First-principles data

1. hexagonal InAlS<sub>3</sub> in P6<sub>3</sub>/mmc, #194, neutral In-site vacancy (V<sub>In</sub>), 30-atom supercell, elemental reference states: PBE (remark: doubtful: it includes the strain energy of another functional's geometry) defect formation energy 4.5 eV
2. tetragonal PtAl<sub>2</sub> (platinum dialuminide) in I4/mcm, #140, (100) surface plane, 9.1 Å thick: PBE surface energy 1.4 J/m2
3. (010)-oriented monoclinic NiCuAl surface in Cm, #8, 4.1 Å thick: AM05 work function 4.0 eV
4. (010)-oriented monoclinic InAl<sub>3</sub>N<sub>4</sub> surface in Cm, #8, 4.8 Å thick: PBEsol mean distance to the nearest neighbour 1.864 Å, distance between the film's outermost nuclei 3.499 Å, shortest distance between two atoms 1.798 Å
5. (100)-oriented tetragonal SnSi<sub>2</sub>Ge<sub>3</sub> surface in I-4m2, #119, 4.0 Å layer with hydrogen surface passivation: HSE06@PBE electron affinity 2.9 eV
6. orthorhombic HfZrC in Pmn2<sub>1</sub>, #31, Ta-for-Hf substitution (Ta<sub>Hf</sub>), 1/8 substitution: PBE (remark: doubtful: it includes the strain energy of another functional's geometry) substitution energy 0.2 eV
7. cubic SrSn<sub>3</sub> in Pm-3m, #221: PBE energy of formation -0.4 eV/atom
8. orthorhombic BaSrTiSnO<sub>6</sub> in Pmm2, #25, neutral Ti self-interstitial (Ti<sub>i</sub>), 30-atom supercell, elemental reference states: MACE-MPA-0 (machine-learned potential) defect formation energy 3.6 eV
9. orthorhombic LaTe<sub>3</sub> (lanthanum tritelluride) in Cmcm, #63, ultrathin sheet, layer count 2: PBE+D3(BJ) (remark: doubtful) cleavage energy 0.6 J/m2
10. YTaSe5S in Pm: r²SCAN+D3(BJ) volume 23 Å³/atom
11. cubic Co<sub>3</sub>NiSi<sub>8</sub> in Pm-3m, #221, neutral Si on the Co site (Si<sub>Co</sub>), 24-atom supercell, elemental reference states: LAK (remark: doubtful: it includes the strain energy of another functional's geometry) defect formation energy 2.8 eV
12. monoclinic TlBS<sub>3</sub> in P2<sub>1</sub>/c, #14: PET-OMat-S (machine-learned potential) volume 23 Å³/atom; vs expt.: volume 21.44 Å³/atom (diffraction)
13. tetragonal Ti<sub>3</sub>Ta<sub>3</sub>C<sub>4</sub>N<sub>2</sub> in P4mm, #99, neutral N-site vacancy (V<sub>N</sub>) (next to 2 Ta and 4 Ti), 48-atom supercell, elemental reference states: MACE-MPA-0 (machine-learned potential) defect formation energy 2.2 eV
14. monoclinic Ta<sub>3</sub>Nb<sub>3</sub>CN<sub>5</sub> in Pm, #6: r²SCAN volume 12 Å³/atom
15. tetragonal GaP (gallium(III) phosphide) in I-4m2, #119, Sn-for-Ga substitution (Sn<sub>Ga</sub>), +2.4% biaxial strain in the (001) plane, 1/16 doping: PBEsol substitution energy 1.7 eV
16. tetradymite (Bi<sub>2</sub>Te<sub>2</sub>S), ultrathin sheet, 1L: optB88-vdW calculated smallest direct gap 1.254 eV; vs expt.: bulk Bi2Te2S (R-3m): band gap 0.22 eV (polycrystal, from the Seebeck coefficient against temperature)